DFT results

orthorhombic WMo<sub>3</sub>S<sub>8</sub> (Pmm2, #25); hybrid DFT (HSE06); computed max. energy gap near E<sub>F</sub> 1.350 eV; computed highest occupied to lowest unoccupied eigenvalue gap 1.350 eV
cubic K2SiF6 (Fm-3m), Cs substituting for K, 1 in 8; DFT (r2SCAN); computed max. energy gap near E<sub>F</sub> 8.479 eV; computed highest occupied to lowest unoccupied eigenvalue gap 8.479 eV; vs expt.: undoped K2SiF6 (Fm-3m): optical gap = 9.6 eV (powder, 7.3 K, exciton peak in synchrotron VUV luminescence excitation spectrum)
trigonal Pb<sub>2</sub>SnI<sub>6</sub> (P-3m1, #164); r²SCANh; computed max. energy gap near E<sub>F</sub> 2.702 eV; computed highest occupied to lowest unoccupied eigenvalue gap 2.702 eV
orthorhombic TaNbO<sub>5</sub> (Pmm2, #25), Nb<sub>Ta</sub><sup>0</sup>, supercell size: 28 atoms; revPBE; computed max. energy gap near E<sub>F</sub> 2.114 eV; computed highest occupied to lowest unoccupied eigenvalue gap 2.114 eV
trigonal CaH<sub>12</sub>O<sub>6</sub>I<sub>2</sub> (P321, #150); vdW-DF-C09; computed max. energy gap near E<sub>F</sub> 3.297 eV; computed highest occupied to lowest unoccupied eigenvalue gap 3.297 eV
rhombohedral MgZnO<sub>2</sub> (R-3m, #166), Mg<sub>Zn</sub><sup>0</sup>, supercell size: 28 atoms; DFT-PBE; computed max. energy gap near E<sub>F</sub> 2.567 eV; computed highest occupied to lowest unoccupied eigenvalue gap 2.567 eV; vs expt.: Mg0.5Zn0.5O (alloy): band gap = 4.5 eV (film)
tetragonal HfZr<sub>3</sub>O<sub>8</sub> (P-4m2, #115), Hf<sub>Zr</sub><sup>0</sup> (site 1 of 2), supercell size: 48 atoms; revPBE; computed max. energy gap near E<sub>F</sub> 4.161 eV; computed highest occupied to lowest unoccupied eigenvalue gap 4.161 eV
triclinic Cd<sub>10</sub>SSe<sub>9</sub> (P1, #1); PBEsol0; computed max. energy gap near E<sub>F</sub> 2.087 eV; computed highest occupied to lowest unoccupied eigenvalue gap 2.087 eV
triclinic MoRe<sub>2</sub>Se<sub>4</sub> (P1, #1), Ru<sub>Re</sub> (site 2 of 4), substituted fraction x = 1/8; DFT-PBEsol (remark: doubtful: the moment doesn't fit the electron count, so bands are partly filled on this k-mesh); computed max. energy gap near E<sub>F</sub> 0.629 eV; computed highest occupied to lowest unoccupied eigenvalue gap 0.000 eV
rhombohedral CdHgS<sub>2</sub> (R3m, #160), V<sub>S</sub><sup>0</sup> (next to 1 Cd and 3 Hg), supercell size: 28 atoms; hybrid DFT (HSE06); computed max. energy gap near E<sub>F</sub> 2.003 eV; computed highest occupied to lowest unoccupied eigenvalue gap 2.003 eV
WMoSe<sub>4</sub>, ultrathin sheet; DFT-PBE; computed max. energy gap near E<sub>F</sub> 1.557 eV; computed highest occupied to lowest unoccupied eigenvalue gap 1.557 eV
triclinic SiGe<sub>3</sub>N<sub>4</sub>O<sub>2</sub> (P1, #1), Si<sub>Ge</sub><sup>0</sup> (site 1 of 3), supercell size: 30 atoms; DFT-PBEsol; computed max. energy gap near E<sub>F</sub> 3.182 eV; computed highest occupied to lowest unoccupied eigenvalue gap 3.182 eV
trigonal InGa<sub>2</sub>N<sub>3</sub> (P3m1, #156); HSE06@PBE; computed max. energy gap near E<sub>F</sub> 1.431 eV; computed highest occupied to lowest unoccupied eigenvalue gap 1.431 eV
trigonal Ga<sub>4</sub>TeSe<sub>2</sub>S (P3m1, #156); r²SCAN+D3(BJ); computed max. energy gap near E<sub>F</sub> 0.986 eV; computed highest occupied to lowest unoccupied eigenvalue gap 0.986 eV
monoclinic PtPdSe<sub>2</sub>S<sub>2</sub> (P2<sub>1</sub>/c, #14), Se<sub>S</sub><sup>0</sup>, supercell size: 24 atoms; rev-vdW-DF2; computed max. energy gap near E<sub>F</sub> 0.250 eV; computed highest occupied to lowest unoccupied eigenvalue gap 0.250 eV
hexagonal CsMgCl<sub>3</sub>, Cs<sub>i</sub><sup>0</sup>, supercell size: 30 atoms; PBE+D3(BJ); computed max. energy gap near E<sub>F</sub> 4.029 eV; computed highest occupied to lowest unoccupied eigenvalue gap 0.371 eV; vs expt.: undoped CsMgCl3 (P63/mmc): band gap = 8.5 eV
trigonal GeBi<sub>3</sub>SbTe<sub>7</sub> (P3m1, #156), Se<sub>Te</sub> (site 6 of 7), substituted fraction x = 1/21; DFT (LDA); computed max. energy gap near E<sub>F</sub> 0.228 eV; computed highest occupied to lowest unoccupied eigenvalue gap 0.228 eV
rhombohedral GaAl<sub>3</sub>As<sub>4</sub> (R3m, #160); DFT (LDA); computed max. energy gap near E<sub>F</sub> 1.168 eV; computed highest occupied to lowest unoccupied eigenvalue gap 1.168 eV; vs expt.: Ga0.25Al0.75As (alloy, F-43m): band gap = 2.0 eV (300 K, indirect, Schottky barrier photoresponse)
Mg2TiGeO6 (R3), Ta substituting for Ti, 1 in 4; DFT (LDA); computed max. energy gap near E<sub>F</sub> 3.569 eV; computed highest occupied to lowest unoccupied eigenvalue gap 0.000 eV
monoclinic Mg<sub>2</sub>ZnO<sub>3</sub> (C2/m, #12); PBE0@PBE; computed max. energy gap near E<sub>F</sub> 5.348 eV; computed highest occupied to lowest unoccupied eigenvalue gap 5.348 eV
orthorhombic ScPb<sub>2</sub>TaO<sub>6</sub> (Amm2, #38); DFT-PBE; computed max. energy gap near E<sub>F</sub> 2.880 eV; computed highest occupied to lowest unoccupied eigenvalue gap 2.880 eV
trigonal GaAlN<sub>2</sub> (P3m1, #156), V<sub>Al</sub><sup>0</sup>, supercell size: 36 atoms; HSE06@PBE; computed max. energy gap near E<sub>F</sub> 1.975 eV; computed highest occupied to lowest unoccupied eigenvalue gap 0.579 eV; total spin magnetic moment of the cell 3 μB; largest local spin magnetic moment μ<sub>spin</sub> 0.235 μB
β-HfNI, Zr<sub>Hf</sub>, substituted fraction x = 1/8; PBE0@PBE; computed max. energy gap near E<sub>F</sub> 2.586 eV; computed highest occupied to lowest unoccupied eigenvalue gap 2.586 eV
tetragonal SrMoO<sub>4</sub>; HSEsol; computed max. energy gap near E<sub>F</sub> 5.142 eV; computed highest occupied to lowest unoccupied eigenvalue gap 5.142 eV
hexagonal MoSSe (P-6m2, #187); HSEsol; computed max. energy gap near E<sub>F</sub> 1.153 eV; computed highest occupied to lowest unoccupied eigenvalue gap 1.153 eV; vs expt.: MoSSe (P3m1): optical gap = 1.78 eV (film, 1 layer, 0 K, photoluminescence of the neutral exciton)
tetragonal Pb<sub>2</sub>F<sub>2</sub>ClBr (P4mm, #99); HSE06@PBE; computed max. energy gap near E<sub>F</sub> 3.952 eV; computed highest occupied to lowest unoccupied eigenvalue gap 3.952 eV
orthorhombic tridymite (SiO<sub>2</sub>) (C222<sub>1</sub>, #20); DFT (r2SCAN); computed max. energy gap near E<sub>F</sub> 6.232 eV; computed highest occupied to lowest unoccupied eigenvalue gap 6.232 eV; vs expt.: SiO2 (hexagonal, P3121): band gap = 8.9 eV (direct)
LaYHf2O7 (Imma); PBE0@PBE; computed max. energy gap near E<sub>F</sub> 6.180 eV; computed highest occupied to lowest unoccupied eigenvalue gap 6.180 eV
wurtzite MgTe (P6<sub>3</sub>mc, #186), Sb<sub>Te</sub>, substituted fraction x = 1/18; hybrid DFT (HSE06); computed max. energy gap near E<sub>F</sub> 2.165 eV; computed highest occupied to lowest unoccupied eigenvalue gap 0.611 eV; total spin magnetic moment of the cell 1 μB; largest local spin magnetic moment μ<sub>spin</sub> 0.292 μB; vs expt.: undoped MgTe (β, wurtzite, P63mc): band gap = 3.49 eV (direct)
hexagonal InS (P6<sub>3</sub>/mmc, #194); optB86b-vdW; computed max. energy gap near E<sub>F</sub> 0.780 eV; computed highest occupied to lowest unoccupied eigenvalue gap 0.780 eV; vs expt.: InS (β, orthorhombic, Pnnm): band gap = 2.07 eV (indirect)
Zr3N2O3 (Cmc21), C substituting for N (4-fold site), 25% C; HSE06@PBE; computed max. energy gap near E<sub>F</sub> 2.173 eV; total spin magnetic moment of the cell 1 μB; largest local spin magnetic moment μ<sub>spin</sub> 0.216 μB
monoclinic GaAlO<sub>3</sub> (Cm, #8); rSCAN; computed max. energy gap near E<sub>F</sub> 3.570 eV; computed highest occupied to lowest unoccupied eigenvalue gap 3.570 eV; vs expt.: GaAlO3 (alloy, R-3c): band gap = 6.45 eV (film, XPS energy-loss onset)